{"compound": "rock-salt TaC", "space_group": "Fm-3m", "measured": "formation enthalpy = -142.7 kJ/mol (298.15 K)", "method": "PBEsol", "E_form [eV atom⁻¹]": -0.67}
{"compound": "YBi3Se4", "space_group": "Pm-3m", "method": "LDA", "remark": "doubtful: it includes the strain energy of another functional's geometry", "E_form [eV atom⁻¹]": -0.52}
{"compound": "HfNi2Si2", "space_group": "I4/mmm", "method": "MACE-MPA-0 (machine-learned potential)", "E_form [eV atom⁻¹]": -0.77}
{"compound": "In4Te2SeS", "space_group": "Cm", "method": "PBEsol+D3", "remark": "doubtful: it includes the strain energy of another functional's geometry", "E_form [eV atom⁻¹]": -0.38}
{"compound": "Na3Sc3Ag6As4P2", "space_group": "P321", "method": "PBE", "E_form [eV atom⁻¹]": -0.55}
{"compound": "Ca6SnGeO2", "space_group": "P4/mmm", "method": "r2SCAN", "remark": "doubtful: it includes the strain energy of another functional's geometry", "E_form [eV atom⁻¹]": -1.77}
{"compound": "CaSiGe", "space_group": "R3m", "method": "r2SCAN", "E_form [eV atom⁻¹]": -0.48}
{"compound": "anti-NiAs-type NbN", "measured": "NbN (phase not stated): formation enthalpy = -237.7 kJ/mol (298 K)", "method": "PBE", "E_form [eV atom⁻¹]": -1.11}
{"compound": "BiSbSeTe2", "space_group": "R3m", "method": "PBE+D3(BJ)", "E_form [eV atom⁻¹]": -0.25}
{"compound": "h-MgO", "measured": "MgO (NaCl type, Fm-3m): formation enthalpy = -601.7 kJ/mol (298 K)", "method": "MACE-MPA-0 (machine-learned potential)", "E_form [eV atom⁻¹]": -2.79}
{"compound": "HfS3", "space_group": "P2_1/m", "system": "freestanding sheet, 1-layer", "method": "r2SCAN", "remark": "doubtful: it includes the strain energy of another functional's geometry", "E_form [eV atom⁻¹]": -1.39}
{"compound": "thortveitite-type In2Si2O7", "method": "revPBE", "remark": "doubtful: it includes the strain energy of another functional's geometry", "E_form [eV atom⁻¹]": -2.01}
{"compound": "211 MAX phase Nb2AlC", "method": "r2SCAN", "remark": "doubtful: it includes the strain energy of another functional's geometry", "E_form [eV atom⁻¹]": -0.63}
{"compound": "CaBi2", "space_group": "Cmcm", "method": "revPBE+D3(BJ)", "remark": "doubtful: it includes the strain energy of another functional's geometry", "E_form [eV atom⁻¹]": -0.65}
{"compound": "4H-GaSe", "measured": "GaSe (phase not stated): formation enthalpy = -145 kJ/mol (single crystal, 298.15 K, combustion and synthesis calorimetry)", "method": "PBE+D3", "remark": "doubtful: it includes the strain energy of another functional's geometry", "E_form [eV atom⁻¹]": -0.63}
{"compound": "ZnSiN2", "space_group": "R3m", "method": "PET-OMAD-S (machine-learned potential)", "E_form [eV atom⁻¹]": -0.63}
{"compound": "LaPdRuSn2", "space_group": "I-4m2", "method": "PBE", "E_form [eV atom⁻¹]": -0.51}
{"compound": "WMoO6", "space_group": "Pmn2_1", "method": "rVV10", "E_form [eV atom⁻¹]": -2.17}
{"compound": "BiSbTe3", "space_group": "R3m", "method": "r2SCAN+rVV10", "remark": "doubtful: it includes the strain energy of another functional's geometry", "E_form [eV atom⁻¹]": -0.19}
{"compound": "2H-TaS2", "space_group": "P63/mmc", "measured": "formation enthalpy = -354 kJ/mol (powder, Kubaschewski's thermochemical tables)", "method": "LDA", "E_form [eV atom⁻¹]": -1.23}
{"compound": "Hf2ZrTiO8", "space_group": "C222", "method": "SevenNet-l3i5 (machine-learned potential)", "E_form [eV atom⁻¹]": -3.36}
{"compound": "M'-type LuTaO4", "method": "MACE-MPA-0 (machine-learned potential)", "remark": "doubtful: it relaxed to a cell whose proportions differ from the given one's by over 8%", "E_form [eV atom⁻¹]": -3.47}
{"compound": "HfZrSn2S8", "space_group": "Pm", "system": "freestanding sheet, 1-layer", "method": "MS2", "remark": "doubtful: it includes the strain energy of another functional's geometry", "E_form [eV atom⁻¹]": -1.08}
{"compound": "In4Ga4S3Se5", "space_group": "Pm", "method": "LDA", "E_form [eV atom⁻¹]": -0.58}